First-principles data

Sr$_2$Cu$_2$CoO$_2$S$_2$ (space group I4/mmm) | PBEsol | lattice constant a 3.802 Å | lattice constant c 18.61 Å; vs observed: a = 3.991, c = 17.716 Å (298 K, time-of-flight neutron powder diffraction)
Li$_2$GeO$_3$ (space group Imm2) | r²SCAN | lattice constant a 3.011 Å | lattice constant b 9.452 Å | lattice constant c 4.398 Å | density 3.569 g/cm³ | mean distance to the nearest neighbour 1.802 Å | mean distance from O to its 4 nearest neighbours 1.898 Å; vs observed: Li2GeO3 (orthorhombic, Cmc21): density = 3.53 g/cm³
Ti$_3$AlC$_2$ (space group P6$_3$/mmc), substitutional Li on the Al site, 1 out of 8 | r²SCAN | lattice constant a 3.070 Å | lattice constant c 18.73 Å | mean distance from the doped site to its 12 nearest neighbours 3.012 Å | change in volume per atom 0.602 %
Cu$_2$HgSiS$_4$ (space group Pmn2$_1$), substitutional Ga on the Cu site, 1 out of 8 | r²SCAN | lattice constant a 7.949 Å | lattice constant b 6.360 Å | lattice constant c 6.254 Å | mean distance from the doped site to its 4 nearest neighbours 2.326 Å | change in volume per atom 2.847 %
Rh$_4$CuAl$_3$ (space group Pmmm), substitutional Li on the Cu site, 1 out of 4 | r²SCAN | lattice constant a 2.969 Å | lattice constant b 4.191 Å | lattice constant c 8.373 Å | mean distance from the doped site to its 14 nearest neighbours 2.736 Å | change in volume per atom -0.193 %
CdSnO3 (space group P21/m), Sb substituting for Sn, 1 in 6 | r²SCAN | lattice constant a 5.859 Å | lattice constant b 3.263 Å | lattice constant c 8.373 Å | mean distance from the doped site to its 6 nearest neighbours 2.031 Å | change in volume per atom 1.001 %
WMoGe4 (space group Cmmm) | r²SCAN | lattice constant a 4.696 Å | lattice constant b 8.184 Å | lattice constant c 4.698 Å
TiTaGe (space group I4/mmm) | r²SCAN | lattice constant a 3.796 Å | lattice constant c 14.18 Å
In$_4$AlAsSb$_4$ (space group P1), substitutional Mg on the In site (site 2 of 4), 1 out of 12 | r²SCAN | lattice constant a 4.495 Å | lattice constant b 6.373 Å | lattice constant c 11.93 Å | mean distance from the doped site to its 4 nearest neighbours 2.782 Å | change in volume per atom -0.446 %
Sn7C (space group P-4m2) | r²SCAN | lattice constant a 4.348 Å | lattice constant c 12.65 Å | density 5.855 g/cm³ | mean distance to the nearest neighbour 2.644 Å | mean distance from C to its 4 nearest neighbours 2.414 Å
FeSn2 (space group Fmmm), Y substituting for Sn (site 1 of 2), 1 in 24 | r²SCAN | lattice constant a 5.324 Å | lattice constant b 9.293 Å | lattice constant c 9.429 Å | mean distance from the doped site to its 15 nearest neighbours 3.222 Å | change in volume per atom 1.038 %
Ga$_2$Al$_2$P$_3$Sb (space group Amm2), substitutional Sn on the Sb site, 1 out of 4 | r²SCAN | lattice constant a 3.920 Å | lattice constant b 8.026 Å | lattice constant c 11.38 Å | mean distance from the doped site to its 4 nearest neighbours 2.562 Å | change in volume per atom -0.095 %